First-principles data

- ThCuPO (P4/nmm, No. 129), biaxial ε∥ = +2%, (110) plane: PBEsol N(E) within ~0.2 eV of EF 0.056 states/eV per atom, energy relative to the unstrained structure 9.298 meV atom⁻¹, mean in-plane stress (negative in compression) 4.866 GPa
- Mn3Ga intermetallic (Fm-3m, No. 225): BEEF-vdW (remark: not the ground state) N(E) within ~0.2 eV of EF 1.004 states/eV per atom, mean Fermi speed 1.539 10⁵ m/s, electron spin polarization in an energy window around EF -46.33 %, largest local magnetic moment (spin contribution) 1.398 Bohr magnetons; vs experiment: Mn3Ga (D0_22, I4/mmm): ordered moment 3.29 μB (for Mn, 2b site, total magnitude, tilted 21 deg from c-axis, neutron diffraction)
- TiPt3Au2 intermetallic (Cmmm, No. 65): HISS+SOC calculated bandgap energy 0.00 eV
- AgCu3In3 intermetallic (I4mm, No. 107): HSE06 (remark: doubtful: it relaxed to a cell whose proportions differ from the given one's by over 8%) calculated bandgap energy 0.00 eV
- Li4Ge2S5O (Cm, No. 8): HSE06 calculated direct gap Eg,dir 1.752 eV, hole effective mass (harmonic mean over directions) 0.849 m_0
- Sc3InAlN5 (scandium indium aluminum nitride) (R3m, No. 160): r2SCAN volume per atom 11.1 Å³/atom
- C5H3I2N (Fmm2, No. 42), at p = 3 GPa: r2SCAN+D3(BJ) average electron effective mass 0.73 m_0
- Ba2Ag4Sn3Pb intermetallic (P-4m2, No. 115): HSE06 calculated bandgap energy 0.00 eV
- IrPtAg3Al5 intermetallic (P4mm, No. 99): MACE-MPA-0 (machine-learned potential) volume per atom 15.6 Å³/atom
- AlGaO3 (aluminum gallium oxide) (C2/c, No. 15), biaxial ε∥ = +1.6%, (001) plane: HSE06 calculated bandgap energy 4.74 eV; vs experiment: AlGaO3 (alloy, R-3c): band gap 6.45 eV (film, XPS energy-loss onset)
- NiCu6Al intermetallic (P4/mmm, No. 123): LDA (remark: doubtful: it includes the strain energy of another functional's geometry) heat of formation -0.10 eV per atom
- ScIrFeB2 (scandium iridium iron boride) (I-4m2, No. 119): LDA total magnetic moment per atom 0.09 μ_B/atom